DFT results

Compound & Symmetry & System & Method & Remark & Result & experimental value \\
\hline
In$_{3}$Ir$_{4}$Fe & P4/mmm & +1.2% biaxial strain in the (001) plane & MACE-MPA-0 (machine-learned potential) & - & volume 16.4 Å³ per atom & - \\
FrNa2Ag3Sb2 & R-3m & - & HSE06 hybrid DFT & - & volume 32.4 Å³ per atom & - \\
Cu$_{2}$NaKRb$_{2}$Sb$_{2}$ & Pm & on the lattice of Rb2KNaCu2As2 & PBEsol0 & - & calculated band gap 2.22 eV & - \\
V$_{2}$ZrC & Cmcm & - & MACE-MPA-0 (machine-learned potential) & - & formation energy -0.29 eV per atom & - \\
TaWMo2C4 & P3m1 & at 4.5 GPa & r2SCAN meta-GGA & - & change in volume -1.240 % & - \\
Al$_{3}$CuLiNiZr$_{3}$ & P$\bar{6}$2c & at 12 GPa & MACE-MPA-0 (machine-learned potential) & - & volume 15.1 Å³ per atom & - \\
Zr3SSe3Te2 & P3m1 & - & LDA+SOC & - & density of states within about 0.2 eV of the Fermi level 0.258 states/eV per atom & - \\
AgMg$_{2}$Br$_{5}$ & Cmcm & - & DFT (PBEsol) & without LO-TO splitting & highest zone-center phonon frequency 269 cm⁻¹ & - \\
ordered GeS$_{0.25}$Te$_{0.75}$ & R3m & - & MACE-MPA-0 (machine-learned potential) & - & shear modulus (Hill average) 15.57 GPa; Young's modulus (Hill average) 40.29 GPa; elastic constant C11 66.68 GPa; elastic constant C12 20.55 GPa; elastic constant C13 25.75 GPa; elastic constant C33 32.78 GPa & - \\
MoIr3Al2 & P4/mmm & - & DFT (PBEsol) & - & density of states within about 0.2 eV of the Fermi level 0.310 states/eV per atom; shear modulus (Hill average) 151.8 GPa; Young's modulus (Hill average) 384.6 GPa; elastic constant C11 505.1 GPa; elastic constant C12 135.1 GPa; elastic constant C13 207.7 GPa & - \\
Zr5Ni4Al & P4/m & -0.8% uniaxial strain along [110] & DFT-LDA & - & density of states within about 0.2 eV of the Fermi level 0.716 states/eV per atom & - \\
AgTl$_{3}$H$_{4}$ & Imm2 & - & HSE06 hybrid DFT & doubtful & hole mass (harmonic mean over directions) 0.371 m_e & - \\
Ga$_{2}$HgNiSr & P4/mmm & - & DFT (PBEsol) & - & density of states within about 0.2 eV of the Fermi level 0.551 states/eV per atom & - \\
MoWNbTa & Imm2 & - & r2SCAN meta-GGA & - & formation energy -0.12 eV per atom & - \\
copper(II) metasilicate & Pmma & - & HSE06+D3(BJ) & not the ground state & calculated band gap 3.80 eV & CuSiO3 (dehydrated dioptase, R-3): band gap 3.52 eV (powder, 300 K, UV-VIS reflectance) \\
ordered SrTe$_{0.75}$S$_{0.25}$ & Pm$\bar{3}$m & +2% uniaxial strain along [001] & PET-OMat-S (machine-learned potential) & - & energy relative to the unstrained cell 3.078 meV/atom; uniaxial stress, positive in tension 1.331 GPa & - \\
MoWCo4Ni2 & Cmmm & +2.4% biaxial strain in the (010) plane & DFT-LDA & - & calculated band gap 0.00 eV & - \\
IrCo$_{3}$Ge$_{4}$ & C2/m & - & r2SCAN meta-GGA & - & elastic Debye temperature 401.4 K & - \\
TaZrSrBaO$_{6}$ & P4$_{2}$/mmc & - & HSE06 hybrid DFT & doubtful: it includes the strain energy of another functional's geometry & formation energy -3.15 eV per atom & - \\
AlCuNi & Imma & at 1.5 GPa & HSE06 hybrid DFT & - & calculated band gap 0.00 eV & - \\
Ga$_{2}$In$_{2}$N$_{3}$As & Pm & - & PET-MAD-S 1.6 (machine-learned potential) & - & lowest optical phonon at the zone centre (negative if imaginary) 61.74 cm⁻¹ & - \\
dimanganese phosphide & I4/mcm & - & MS2 & - & density of states within about 0.2 eV of the Fermi level 0.932 states/eV per atom & - \\
scheelite LuNbO4 & I41/a & +2.4% biaxial strain in the (001) plane, other dimensions held & HSE06 hybrid DFT & - & calculated band gap 5.41 eV & - \\
CoPd$_{7}$ & I4/mmm & - & DFT (PBEsol) & not the ground state & net magnetic moment 0.00 μB per atom & - \\
ZnHgMg$_{2}$S$_{4}$ & R3m & - & HSE06 hybrid DFT & - & calculated band gap 2.10 eV & - \\
Zn$_{3}$Mg$_{3}$S$_{2}$Se$_{4}$ & P3m1 & - & RS-DDH & - & calculated band gap 3.05 eV & - \\
In$_{3}$Zr & I4/mmm & - & MS2 & - & density of states within about 0.2 eV of the Fermi level 0.348 states/eV per atom; mean Fermi velocity 6.465 10⁵ m/s & - \\
TlGaFe$_{6}$ & P4/mmm & -0.75% biaxial strain in the (001) plane & DFT (PBEsol) & - & volume 12.6 Å³ per atom & - \\
ZnCu$_{2}$Pd$_{6}$ & Fmmm & - & HSE06 hybrid DFT & - & density of states within about 0.2 eV of the Fermi level 0.383 states/eV per atom & - \\
Zr2Ru6C & Fm-3m & - & r2SCAN meta-GGA & - & reflectance at 589 nm 49.64 %; refractive index at 193 nm 1.439; extinction coefficient at 193 nm 2.781 & - \\
SiCl4 & I-43m & - & G0W0+BSE & - & binding energy of the lowest direct exciton 3.088 eV; energy of the lowest bright exciton 7.798 eV; refractive index at 589 nm with excitons 1.510 & - \\
rocksalt stannous telluride & - & -0.8% uniaxial strain along [001] & PET-MAD-S 1.6 (machine-learned potential) & - & energy relative to the unstrained cell 0.651 meV/atom; uniaxial stress, positive in tension -0.821 GPa & - \\